{"formula": "La2MgIrO6", "sg": "P21/c", "case": "(010) surface", "xc": "r2SCAN", "surface energy per unit area [J/m^2]": 1.5}
{"formula": "B2 LaAg", "xc": "r2SCAN", "net magnetization [μB per atom]": 0.0}
{"formula": "cubic GaN", "xc": "derived from a search for surface states (r2SCAN)", "surface-to-bulk band gap ratio (semilocal DFT) [%]": 90}
{"formula": "Cu3SiS4", "sg": "I-42m", "case": "(101) surface", "xc": "the study of adsorption in HSE06 (starting from r2SCAN's structures)", "HSE06 adsorption energy of OH [eV]": 0.54, "energy of oxygen adsorption with the Heyd–Scuseria–Ernzerhof (HSE06) functional [eV]": 1.05, "HSE06 adsorption energy difference E_ads(O) − E_ads(OH) [eV]": 0.51}
{"formula": "La4Al2O", "sg": "I4/mmm, No. 139", "xc": "r2SCAN+rVV10", "theoretical band gap [eV]": 0.0}
{"formula": "MgHfN2", "sg": "I4_1/amd, No. 141", "xc": "r2SCAN, without spin-orbit coupling, over all directions", "electron band mass [m_e]": 0.28}
{"formula": "MnCoGe", "sg": "P6_3mc, No. 186", "case": "(0001)-oriented surface", "xc": "r2SCAN", "surface energy per unit area [J/m^2]": 1.3}
{"formula": "InSn4Bi", "sg": "C2/m, No. 12", "case": "(1 0 -1)-oriented surface", "xc": "RPBE", "remark": "perhaps lowered by a distortion", "surface energy per unit area [J/m^2]": 0.1}
{"formula": "Ni3B", "sg": "Pnma", "case": "(011) surface, sites: 1", "xc": "RPA, on RPBE's structures", "RPA adsorption energy of H [eV]": -0.58, "RPA adsorption energy of S [eV]": -1.72, "adsorption energy difference (H minus S) in the random phase approximation [eV]": 1.14}
{"formula": "SrMg24Zn4Ni3O32", "sg": "I4/mmm, No. 139", "case": "(1 0 1)-oriented surface", "xc": "r2SCAN+U", "surface energy per unit area [J/m^2]": 1.4}
{"formula": "Hf3Si", "sg": "P4_2/n, No. 86", "case": "(1 0 1)-oriented surface", "xc": "r2SCAN", "workfunction [eV]": 3.7}
{"formula": "AlTiN2", "sg": "R-3m, No. 166", "case": "dilute-limit Sr incorporation", "xc": "r2SCAN", "E_sol(Sr) [eV]": 2.23, "E_sol(Sr) at the solubility limit [eV]": 3.75, "relaxation volume of the Sr solute [Å^3]": 13.6}
{"formula": "stannite Cu2ZnGeS4", "sg": "I-42m, No. 121", "xc": "r2SCANh", "net magnetization [μB per atom]": 0.0}
{"formula": "Li4CaP2", "sg": "R-3m, No. 166", "xc": "DD-RSH-CAM", "theoretical lowest direct band-to-band transition energy minus band gap in DD-RSH-CAM [eV]": 1.05}
{"formula": "orthorhombic Sr2Si", "xc": "HSE06", "theoretical min. direct gap [eV]": 0.82}
{"formula": "Ti5Sn3", "sg": "Pnma, No. 62", "case": "NSP calculation", "xc": "r2SCAN+rVV10", "density [g/cm³]": 6.53, "cohesive energy (E_coh) [eV atom⁻¹]": 4.77, "DOS at the Fermi level [per eV per atom]": 0.793}
{"formula": "CaMg17Zn18Se18S18", "sg": "P3m1, No. 156", "case": "(11-20)-oriented surface", "xc": "r2SCAN", "surface energy per unit area [J/m^2]": 0.5}
{"formula": "K3GdBr6", "sg": "C2, No. 5", "xc": "r2SCAN+rVV10", "remark": "the magnetic order is undecided", "net magnetization [μB per atom]": 0.7}
{"formula": "zircon-type ScVO4", "case": "(1 0 1)-oriented surface", "xc": "r2SCAN", "surface energy per unit area [J/m^2]": 0.8}
{"formula": "rock salt NbN", "xc": "r2SCAN", "theoretical band gap [eV]": 0.0, "measured": "band gap 0 eV (a metal, no gap)"}
{"formula": "CsNbSBr4", "sg": "C2, No. 5", "xc": "HSE06+D3", "formation energy per atom [eV atom⁻¹]": -1.3}
{"formula": "Si2ON2", "sg": "Cmc2_1, No. 36", "xc": "HSE06", "theoretical min. direct gap [eV]": 6.63}
{"formula": "Y4IrIn", "sg": "F-43m, No. 216", "xc": "PBEsol", "G-modulus [GPa]": 33, "elastic modulus [GPa]": 85}
{"formula": "CsAlO2", "sg": "Fd-3m, No. 227", "case": "(1 1 1)-oriented surface", "xc": "r2SCAN+rVV10", "remark": "from the mean of two faces 1.7 eV apart; about 0.7 eV less on a face of like energy", "depth of the conduction band minimum below the vacuum level in semilocal DFT [eV]": -0.75, "semi-local DFT ionization potential (IP) [eV]": 4.63}
{"formula": "La3GaO6", "sg": "Cmc2_1, No. 36", "case": "neutral vacancy on the O sublattice, O-rich chemical potentials", "xc": "HSE06", "ΔEf [eV]": 4.7}
{"formula": "CuIn2AsTe2", "sg": "I-4m2", "case": "(001) surface", "xc": "DD-RSH-CAM, as a correction to r2SCAN+rVV10", "DD-RSH-CAM ionization potential [eV]": 5.13, "DD-RSH-CAM electron affinity [eV]": 4.12}
{"formula": "SrPbO2", "sg": "P2_1/m, No. 11", "xc": "r2SCAN+rVV10", "formation energy per atom [eV atom⁻¹]": -2.1}
{"formula": "BaRhSb2", "sg": "Cmcm, No. 63", "xc": "r2SCAN+rVV10", "G-modulus [GPa]": 32, "elastic modulus [GPa]": 82}
{"formula": "NbMoB", "sg": "Cmcm, No. 63", "xc": "r2SCAN", "formation energy per atom [eV atom⁻¹]": -0.6}
{"formula": "GdMgGa", "sg": "P-62m, No. 189", "xc": "r2SCAN", "formation energy per atom [eV atom⁻¹]": -0.5}
{"formula": "Ba2Ru7O18", "sg": "P-1", "case": "(010) surface", "xc": "RPBE", "ΔE_H (RPBE) [eV]": -1.07, "energy of adsorption of CH3 (GGA-RPBE) [eV]": 0.38, "difference in adsorption energy (H minus CH3) calculated with the RPBE functional [eV]": -1.45}
{"formula": "In2SnO5", "sg": "Cmcm, No. 63", "xc": "r2SCAN", "volume per atom [Å^3/atom]": 14}